compound & space group & case & method & remark & result & measured \\
\hline
AlBN$_2$ & P3m1 & -2.4% biaxial strain in the (0001) plane & DFT (PBE) & - & atomic volume 8.1 A^3/atom & - \\
vacancy-ordered double perovskite TiCs$_2$Cl$_6$ & - & - & PW91 & without LO-TO splitting & highest phonon wavenumber at q = 0 (without LO–TO splitting) 321 cm^-1 & - \\
InAs (indium arsenide) & - & -0.75% uniaxial strain along [111] & DFT (PBE) & - & atomic volume 29.5 A^3/atom & unstrained InAs (F-43m): volume 27.79 Å³/atom (diffraction) \\
In$_2$GaAlP$_4$ (indium gallium aluminum phosphide) & P3m1 & - & HSE06@PBE & - & calculated electronic band gap 1.36 eV & Al0.25Ga0.25In0.5P (alloy, F-43m): band gap 2.25 eV (disordered alloy, at direct-indirect crossover composition) \\
Pt4Pd & C2/m & +0.5% biaxial strain in the (001) plane & EAM (force field) & - & ΔE vs. the undeformed cell 0.647 meV per atom; ⟨σ$_∥$⟩ (tension positive) 1.353 GPa & - \\
tetragonal SrC2 & I4/mmm & -1.5% uniaxial strain along [110] & DFT (r2SCAN) & - & ΔE vs. the undeformed cell 1.365 meV per atom; σ (uniaxial, tension positive) -1.572 GPa & - \\
ordered Ge$_{0.125}$Si$_{0.875}$ & Cm & started as P1 & DFT (PBE) & - & calculated electronic band gap 0.55 eV & - \\
ordered In$_{0.25}$Ga$_{0.75}$Se & P3m1 & - & PET-OMat-S+D3(BJ) (machine-learned potential) & - & atomic volume 25.7 A^3/atom & - \\
MgFe2O4 & Fd-3m & - & CHGNet 0.3.0 (machine-learned potential) & not the ground state & atomic volume 11.1 A^3/atom & volume 10.43 Å³/atom (diffraction) \\
SrPbHf2O6 & I-42m & on the lattice of SrPbTi2O6 & AM05 & - & calculated electronic band gap 3.47 eV & - \\
intermetallic V$_3$Mn$_3$Sn$_2$ & Amm2 & +1.6% biaxial strain in the (001) plane & WC & - & net magnetization 0.36 Bohr magnetons per atom & - \\
rock-salt CaS & Fm-3m & - & DFT (PBE) & - & direction-averaged hole mass m$_h$ (harmonic mean) 0.506 m_0 & - \\
Cu & - & - & DFT (PBEsol) & - & ⟨d$_{NN}$⟩ 2.523 Å; cell parameter a 3.568 Å; mean distance d$_{avg}$ of the 12 nearest atoms from the Cu site 2.523 Å & a = 3.608 Å (fcc, 293 K) \\
NbP (niobium phosphide) & I4$_1$md & -3% biaxial strain in the (110) plane & DFT (PBEsol) & - & frequency of the lowest Γ-point optical mode (negative values denote imaginary frequencies) 192.9 cm^-1 & - \\
intermetallic FeCoPtNi & Pmmm & -1.6% uniaxial strain along [001] & DFT (PBE) & - & net magnetization 1.38 Bohr magnetons per atom & unstrained FeCoPtNi (alloy, Fm-3m): saturation moment per atom 1.452 μB (50 K, isothermal magnetization) \\
Zr$_6$FeTe$_2$ (zirconium iron telluride) & P$\bar{6}$2m & - & DFT-LDA & - & DOS within ~0.2 eV of E$_F$ 0.903 states/eV per atom & - \\